DFT results

orthorhombic cadmium zinc telluride (CdZnTe2) (#31) by DFT-r2SCAN -> unit-cell edge length a 4.455 Å, lattice parameter b 7.795 Å, unit-cell parameter c 7.319 Å, mass per unit volume 5.659 g cm⁻³, average nearest-neighbour interatomic distance 2.694 Å, distance from zinc to the closest atom in its first coordination shell 2.643 Å
Mg2CdO3 (Immm) by DFT-PBEsol -> unit-cell edge length a 3.086 Å, lattice parameter b 4.447 Å, unit-cell parameter c 9.378 Å, mass per unit volume 5.394 g cm⁻³, average nearest-neighbour interatomic distance 2.115 Å, distance from cadmium to the closest atom in its first coordination shell 2.224 Å
Co2NiSi6 (P-3m1), at 4 GPa by GFN1-xTB (tight binding) -> mean atomic volume 13.6 Å³/atom
Pb2BiVO6 (P4/mmm), at 4 GPa by DFT-PBEsol (remark: not the ground state) -> total magnetic moment per atom 0.11 μB/atom
rhombohedral InLiNCl (#160) by PBE+D3(BJ) -> mean atomic volume 15.4 Å³/atom
B20 RuSi by DFT-PBEsol -> computed minimum vertical band gap 0.318 eV; vs lab value: band gap 0.31 eV (activated resistivity)
pyrochlore Ti2Lu2O7 (#227), (001) in-plane biaxial strain of -2% by DFT-HSE06 -> computed minimum vertical band gap 3.992 eV
NiAg3 (P4/mmm), -1.5% uniaxial strain along [110] by DFT (LDA) (remark: without LO-TO splitting) -> highest optical phonon frequency at Γ 234 cm-1
NaCl-type TlBr by DFT-PBEsol -> static dielectric constant κ 17.6; vs lab value: TlBr (Pm-3m): static permittivity 29.8 (table mostly at 300 K)
stishovite (SiO2) by HSEsol -> computed band gap 7.45 eV; vs lab value: optical gap 8.75 eV (single crystal, 290 K, optical absorption threshold)
M'-type TaYO4, biaxially strained by +3% in the (100) plane, cell otherwise fixed by DFT-PBEsol -> conduction-band effective mass 1.92 m_0
orthorhombic barium hafnium titanium oxide (Ba3HfTi2O9) (#25) by DFT-PBE (remark: doubtful) -> harmonic average of the effective mass of holes over crystal directions 1.331 m_0